Compound & Symmetry & Theory & Average volume per atom [Å3/atom] & measured \\
\hline
C8N4S8 & P-1 & r2SCAN+D4 & 18 & - \\
KGdGeSe$_4$ & P2$_1$ & r2SCAN+rVV10 & 28 & - \\
NaLaFeNbO6 & P21 & r2SCAN+U & 12 & - \\
CuNbBr6 & R-3 & r2SCAN+D4 & 26 & - \\
CaNi3P6 & P2/m & DFT (r2SCAN) & 16 & - \\
Co$_3$PtN & P6$_3$/mmc & DFT (r2SCAN) & 11 & - \\
BaNb7O9 & P4/mmm & DFT-PBE & 13 & volume 12.86 Å³/atom (diffraction) \\
FeAuSe$_2$ & Pna2$_1$ & DFT (r2SCAN) & 24 & - \\
Hg$_3$S$_2$F$_2$ & I2$_1$3 & r2SCAN+rVV10 & 19 & volume 19.26 Å³/atom (diffraction) \\
Ra(PF$_6$)$_2$ & P$\bar{3}$m1 & r2SCAN+rVV10 & 14 & - \\
LuAlO$_3$ & P6$_3$/mmc & hybrid DFT (HSE06) & 11 & - \\
Na$_4$Li(SO$_4$)$_2$F & I$\bar{4}$ & hybrid DFT (HSE06) & 13 & - \\